Calculated properties

Task: estimate the HISS+SOC result for La2GaAl2Ge (P-6m2) ((0001) biaxial strain, ε = +0.5%).
Answer: theoretical bandgap 0.0 eV

Task: estimate the GW (G0W0@HSE06) result for LiBSnO4 (I-4).
Answer: theoretical bandgap 6.0 eV

Task: estimate the HSE06 hybrid DFT result for La6Cu2SiGeSe14 (P3) (-1.2% uniaxial strain parallel to [1-100]).
Answer: theoretical bandgap 2.4 eV

Q: What does r²SCANh give for InGaN2 (R-3m) ((10-10) biaxial strain, ε = +0.8%)?
A: The theoretical bandgap is 1.7 eV.
Experimentally, In0.5Ga0.5N (alloy, wurtzite, P63mc) has a band gap of 1.75 eV (film, 295 K, optical absorption).

Q: What does HSE12 give for Cd3Hg2Te5 (Imm2)?
A: The theoretical bandgap is 1.1 eV.

Task: estimate the vdW-DF2 result for MoMn2Al (Fm-3m) ((001) biaxial strain, ε = -4.5%).
Answer: theoretical bandgap 0.0 eV

Q: What does rev-vdW-DF2 give for BaIn2TeSe3 (C2)?
A: The theoretical bandgap is 1.7 eV.

Q: What does DFT-LDA give for Ca2SbBr (R-3m) (keeping the Sr2SbBr lattice)?
A: The theoretical bandgap is 1.0 eV.

Task: estimate the optB88-vdW result for β-GaN ((110) biaxial strain, ε = +1%).
Answer: theoretical bandgap 1.4 eV
Experiment gives unstrained GaN (zincblende, F-43m) a band gap of 3.23 eV (direct, modulated photoreflectance).

Task: estimate the PBEsol+D3(BJ) result for K2HgSnSe4 (I-42m) (+3% biaxial strain in the (001) plane).
Answer: theoretical bandgap 1.6 eV
Experimentally, unstrained K2HgSnSe4 (tetragonal) has a band gap of 2.01 eV.

Task: estimate the HSE06 hybrid DFT result for PtO (P42/mmc).
Answer: theoretical bandgap 1.0 eV
When PtO (phase not stated) is measured, the band gap is 1.3 eV (anodic passive film on the metal).

Q: What does HSE06 hybrid DFT give for VWRhPt (Pmmm)?
A: The theoretical bandgap is 0.0 eV.